Crystal	Space group	Functional	V/N [Å3/atom]	measured
cinnabar-type HgSe	P3221	DFT (LDA)	24.2	HgSe (F-43m): volume 28.07 Å³/atom (diffraction)